1. TaSiCSn (No. 25), (001) plane strained biaxially by -1.6%: GGA-PBE (remark: doubtful) strain energy 5.965 meV atom⁻¹
2. Li4Tl2CSe (R-3m): GGA-PBE ρ_calc 5.712 g/cm³, average nearest-neighbor distance ⟨dNN⟩ 2.584 Å, lattice constant a 3.989 Å, unit-cell parameter c 33.38 Å, mean first-shell distance at the Li site 3.025 Å
3. MgO, (001) plane strained biaxially by -1.6%: PET-MAD-S 1.6 (machine-learned potential) average volume per atom 9.1 A^3/atom; vs measured: unstrained MgO (Fm-3m): volume 9.34 Å³/atom (diffraction)
4. LiNbO3 (No. 63): PET-OMAD-S (machine-learned potential) bulk elastic modulus 73 GPa; vs measured: LiNbO3 (trigonal, R3c): bulk modulus 117.38 GPa (single crystal, 298 K, Hill average of single-crystal constants, adiabatic, ultrasonic pulse)
5. TaW2HfSe8 (No. 187): rSCAN (remark: doubtful: it includes the strain energy of another functional's geometry) E_f -0.81 eV atom⁻¹
6. lonsdaleite (C): CHGNet 0.3.0 (machine-learned potential) G_VRH 203.1 GPa, E_VRH 508.3 GPa, C11 639.6 GPa, C12 233.1 GPa, C13 134.9 GPa, C33 786.7 GPa; vs measured: C (diamond, Fd-3m): shear modulus 540 GPa (298 K, polycrystalline average), Young's modulus 1200 GPa (298 K)
7. Ge2SiN4 (Pm): HSE06@PBE theoretical Eg^dir 4.726 eV
8. Mg4PbP2Sb2 (P4/mmm): GGA-PBEsol E_f -0.19 eV atom⁻¹
9. Y2Lu5GaN8 (No. 123): r²SCAN average electron effective mass 0.21 m_0
10. K2TaNbO6 (No. 38): SevenNet-0 (machine-learned potential) average volume per atom 20.6 A^3/atom
11. Ti2NiZn (No. 123): GGA-PBEsol average volume per atom 14.0 A^3/atom
12. LiSbTe2 (C2): HSE theoretical bandgap 0.50 eV
13. SrCu2TiSe4 (No. 40): GGA-PBE average volume per atom 24.6 A^3/atom
14. tetragonal KNbO3, uniaxially strained by -0.75% along [110]: r²SCAN lattice constant a 3.965 Å, unit-cell parameter c 4.120 Å, ρ_calc 4.615 g/cm³, average nearest-neighbor distance ⟨dNN⟩ 2.089 Å, minimum first-shell coordination distance d_min of K 2.776 Å, distance from potassium to the furthest atom in its first coordination sphere 2.944 Å; vs measured: unstrained KNbO3 (orthorhombic, Amm2): density 4.617 g/cm³; unstrained KNbO3 (tetragonal perovskite, P4mm): a = 3.997 Å
15. Ta3NbO10 (Pmm2): PET-OMAD-S (machine-learned potential) average volume per atom 12.4 A^3/atom
16. SnHgSeTe (No. 25), uniaxially strained by +4.5% along [010]: GGA-PBEsol average volume per atom 27.6 A^3/atom
17. KCr3O8 (No. 12), uniaxially strained by +2% along [001]: GGA-PBE highest spin moment of any atom 2.664 Bohr magnetons
18. Zr3PtS8 (No. 166): GFN1-xTB (tight binding) average electron effective mass 0.80 m_0
19. ordered GaP0.25Sb0.75 (No. 25): PET-OMAD-S (machine-learned potential) G_VRH 29.53 GPa, E_VRH 75.03 GPa, Poisson's ratio from the Hill-averaged bulk and shear moduli 0.271, empirically predicted hardness HV 4.458 GPa, longitudinal wave speed cL in a polycrystal 4.182 km/s, polycrystalline transverse sound velocity 2.345 km/s
20. SnCdSeTe (No. 160): rVV10 average volume per atom 28.8 A^3/atom
21. Sr2HfTiO6 (No. 25), (001) plane strained biaxially by +1.5%: MACE-MPA-0 (machine-learned potential) strain energy 5.990 meV atom⁻¹, mean in-plane normal stress in the tension-positive convention 4.684 GPa
22. Al3PAs2 (I-4m2): PET-OMAD-S (machine-learned potential) average volume per atom 22.0 A^3/atom
23. Hf3S4Se2 (P-3m1), P-3m1 order with 33% unlike pairs: LDA theoretical Eg^dir 1.186 eV
24. rock-salt TiN (Fm-3m): r²SCAN C44 179.3 GPa, Poisson's ratio from the Hill-averaged bulk and shear moduli 0.225, longitudinal wave speed cL in a polycrystal 10.28 km/s, polycrystalline transverse sound velocity 6.119 km/s, Debye temperature from elastic constants 951.2 K; vs measured: C44 163 GPa (cubic), Poisson's ratio 0.222 (ceramic, hot isostatically pressed at 180 MPa, about 99.3% dense, vibrating discs), longitudinal speed of sound 9.4 km/s (Brillouin scattering), transverse speed of sound 5.72 km/s (Brillouin scattering), Debye temperature 636 K (B1, calorimetric, computed per mole of metal atoms, not per mole of all atoms, low-temperature specific heat)
25. Li2CuBi (No. 225), at p = 16 GPa: WC average volume per atom 13.4 A^3/atom
26. Cu2InAlO4 (P-3m1): MACE-MPA-0 (machine-learned potential) G_VRH 42.74 GPa, E_VRH 115.5 GPa, C11 172.8 GPa, C12 81.49 GPa, C13 87.92 GPa, C33 378.5 GPa
27. L12 MnNi3 (No. 221), (001) plane strained biaxially by -0.75%: GGA-PBE average DOS within approximately ±0.2 eV of the Fermi level 0.980 states/eV per atom, Fermi-surface average of vF 2.705 10⁵ m/s, spin polarisation in the vicinity of the Fermi level 1.38 %, highest spin moment of any atom 3.169 Bohr magnetons, strain energy 1.079 meV atom⁻¹, mean in-plane normal stress in the tension-positive convention -1.852 GPa; vs measured: unstrained MnNi3 (Pm-3m): ordered moment 3.5 μB (for Mn, roughly)
28. YAlO3 (No. 167), under +1.12% shear between [0001] and [1-100]: HSE06@PBE theoretical bandgap 6.95 eV
29. MgZnGe2O6 (No. 146): mBJ harmonic average of the effective mass of holes over crystal directions 2.259 m_0
30. Hf2ZrTiO8 (P-42m), +0.75% biaxial strain in the (001) plane: GGA-PBEsol strain perpendicular to the (001) plane -0.531 %
31. BiSbSe2Te, sheet, strained +1.5% along both in-plane axes: HSE06@PBE electron affinity 4.65 eV
32. cubic Cu2S: PBEsol+D3(BJ) average volume per atom 13.2 A^3/atom; vs measured: Cu2S (P43212): volume 15.02 Å³/atom (diffraction)